First-principles data

barium calcium oxide Ba<sub>5</sub>CaO<sub>6</sub> [C2/m, monoclinic] / MACE-MPA-0 (machine-learned potential) / G<sub>Hill</sub> 37.35 GPa / isotropic Young's modulus in the Voigt–Reuss–Hill (VRH) scheme 94.43 GPa / frequency of the highest optical mode at Γ in the computed cell 369.5 cm^-1 / Poisson's ratio ν<sub>H</sub> in the Hill approximation 0.264 / aggregate compressional wave velocity V<sub>P</sub> 4.582 km/s / polycrystalline transverse sound velocity 2.594 km/s
niobium manganese germanide Nb<sub>2</sub>Mn<sub>3</sub>Ge [P6<sub>3</sub>/mmc, hexagonal], germanium-site bismuth, 25% Bi / PBEsol+DMFT / largest screened d-shell local moment in the paramagnetic phase 1.233 μ_B / maximum short-time (τ = 0) d-shell moment 2.300 μ_B
Y-Ag-In compound Y<sub>5</sub>AgIn<sub>4</sub> [P4/mmm, tetragonal], indium-site germanium (14-fold site), 1 in 16 / DFT-r2SCAN / lattice parameter a 3.596 Å / cell length c 19.91 Å / mean distance between the dopant and its 14 nearest neighbours 3.411 Å / per-atom volume change ΔV/V<sub>0</sub> -0.885 %
rubidium potassium beryllium arsenide Rb<sub>2</sub>K<sub>2</sub>BeAs<sub>2</sub>, thin (11-20)-oriented layer, about 8 Å thick (on the ordered crystal's own axes) / DFT-HSE06 / calculated energy gap 0.74 eV
Ta-Mo compound Ta<sub>4</sub>Mo [R-3m, rhombohedral], (10-11) face, 11.5 Å film / r2SCAN+rVV10 (remark: doubtful: it includes the strain energy of another functional's geometry) / surface energy σ 3.33 J/m²
Sn2GeSi3N8 [Cm], S substituting for N (site 1 of 6), 1 in 16 / DFT-r2SCAN / substitutional energy 2.53 eV
barium nickel oxide Ba<sub>3</sub>NiO<sub>4</sub> [R-3c, rhombohedral] / DFT-HSE06 / calculated widest DOS gap near the Fermi level E<sub>F</sub> 3.474 eV / calculated ε(lowest unoccupied) − ε(highest occupied) 3.474 eV / highest spin moment of any atom 1.485 μ_B
In4AsSb3 [C2/m], (010) surface, 10.4 Å film / DFT-HSE06 (remark: doubtful: it includes the strain energy of another functional's geometry) / surface energy σ 0.40 J/m²
β-WB [Cmcm] / DFT-r2SCAN / mean atomic volume 10.3 Å³ per atom [experiment: WB (I41/amd): volume 10.27 Å³/atom (diffraction)]
yttrium bismuth telluride Y<sub>2</sub>BiTe [R-3m, rhombohedral], tellurium-site iodine, 1 in 7 / OFR2 (remark: doubtful: it includes the strain energy of another functional's geometry) / substitutional energy 1.25 eV
HfZr2Rh3, (001) film, about 15 Å thick (on the ordered crystal's own axes), with Ir for the outermost Rh / rev-vdW-DF2 / density of states N(E) averaged over approximately E<sub>F</sub> ± 0.2 eV 0.486 states/eV per atom
ZnSnAsSb [Cc, monoclinic], (010) face, 4.3 Å film / DFT-HSE06 / calculated energy gap 1.19 eV
niobium aluminum carbide Nb<sub>4</sub>AlC<sub>3</sub> [P6<sub>3</sub>/mmc, hexagonal], aluminum-site cadmium, 25% Cd / DFT-r2SCAN / lattice parameter a 3.145 Å / cell length c 24.47 Å / mean distance between the dopant and its 12 nearest neighbours 3.112 Å / per-atom volume change ΔV/V<sub>0</sub> 0.992 %
Li<sub>4</sub>CuNBr<sub>2</sub> [Immm, orthorhombic], (100) face, 3.6 Å film / DFT-PBEsol / CBM depth below vacuum 2.87 eV
ZrTi2MoZn2 [Cmmm] / SevenNet-0 (machine-learned potential) / K<sub>0</sub> 128 GPa
HfPdSb [Pnma] / DFT-r2SCAN / density of states N(E) averaged over approximately E<sub>F</sub> ± 0.4 eV 0.387 states/eV per atom
radium beryllium phosphide RaBe<sub>2</sub>P<sub>2</sub> [I4/mmm, tetragonal], (100) face, 11.3 Å film / DFT-PBEsol / ionisation energy 3.90 eV
Cs<sub>2</sub>SnBr<sub>4</sub>I<sub>2</sub> [I4/mmm, tetragonal] / DFT-r2SCAN / mean atomic volume 40.1 Å³ per atom
Sr2AlNbO6 [Fm-3m], Sb substituting for Nb, 1 in 4 / DFT-HSE06 (remark: doubtful: it includes the strain energy of another functional's geometry) / substitutional energy 5.18 eV
magnesium lanthanum germanide Mg<sub>3</sub>La<sub>4</sub>Ge [P4/mmm, tetragonal] / DFT-HSE06 / density of states N(E) averaged over approximately E<sub>F</sub> ± 0.4 eV 0.710 states/eV per atom
ordered Hf$_{0.5}$Ti$_{0.5}$CoCuAl [#115], neutral Ti-on-Cu antisite defect ($\mathrm{Ti_{Cu}}$), 32-atom simulation cell, with respect to the elemental phases / PET-OMat-S (machine-learned potential) / defect formation enthalpy ΔH<sub>f</sub> 0.29 eV
HgZn<sub>2</sub>S<sub>2</sub>Se [R3m, rhombohedral], neutral sulfur self-interstitial, 24-atom cell, from the pure elements / DFT-r2SCAN / defect formation enthalpy ΔH<sub>f</sub> 3.24 eV
rubidium potassium silver antimonide Rb<sub>2</sub>KAg<sub>3</sub>Sb<sub>2</sub> [R-3m, rhombohedral], neutral potassium antisite on the rubidium site, 32-atom cell, from the pure elements / DFT-HSE06 (remark: doubtful: it includes the strain energy of another functional's geometry) / defect formation enthalpy ΔH<sub>f</sub> -0.10 eV
Ba2PbF6 [Immm], (001) surface, 12.8 Å film / DFT-PBEsol / surface energy σ 0.46 J/m²